Calculated properties

Within PBEsol, HfTi2CN2 [P-3m1, #164] is found to have a volume of 10.3 Å3/atom.
When Ag3Sb (Pmm2) is measured, the volume is 18.93 Å³/atom (diffraction). Within LDA, Ag3Sb [P-3m1, #164] is found to have a volume of 18.8 Å3/atom.
Measurements on unstrained K (Im-3m) find a volume of 72.23 Å³/atom (78 K, diffraction). Within LDA, K [Im-3m] (+2% uniaxial strain along [110]) is found to have a volume of 58.9 Å3/atom.
TiMo3 [Cmmm] was studied in PBEsol, where its volume equals 15.4 Å3/atom.
Experiment gives NbNi3 (I4/mmm) a volume of 12.14 Å³/atom (diffraction). γ''-NbNi3 was studied in LDA, where its volume equals 11.6 Å3/atom.
Experimentally, Na (Im-3m) at ambient pressure has a volume of 37.98 Å³/atom (78 K, diffraction). Na (sodium) [Im-3m, #229] (at p = 4 GPa) was studied in LDA, where its volume equals 25.4 Å3/atom.
ScAlN2 [P-4m2, #115] was studied in PET-OMat-S (machine-learned potential), where its volume equals 12.6 Å3/atom.
Measurements on GaP (F-43m) at ambient pressure find a volume of 20.24 Å³/atom (diffraction). zinc-blende GaP [F-43m] (at 2 GPa) was studied in PBEsol, where its volume equals 19.7 Å3/atom.
Measurements on Tl (P63/mmc) find a volume of 28.57 Å³/atom (297 K, diffraction). Within PBEsol, hcp thallium (remark: doubtful) is found to have a volume of 28.6 Å3/atom.
Within GFN1-xTB (tight binding), SnGeSi4 [I-4m2, #119] (+1.5% (001) biaxial strain) is found to have a volume of 24.1 Å3/atom.
Experiment gives unstrained AuIn2 (Fm-3m) a volume of 22.91 Å³/atom (diffraction). Within PBEsol, fluorite-type AuIn2 (-1% (001) biaxial strain) is found to have a volume of 23.1 Å3/atom.
Measurements on unstrained LiCl (Fm-3m) find a volume of 17.00 Å³/atom (diffraction). rock-salt LiCl [Fm-3m] (+2.4% biaxial strain in the (001) plane) was studied in PET-OMat-S (machine-learned potential), where its volume equals 17.5 Å3/atom.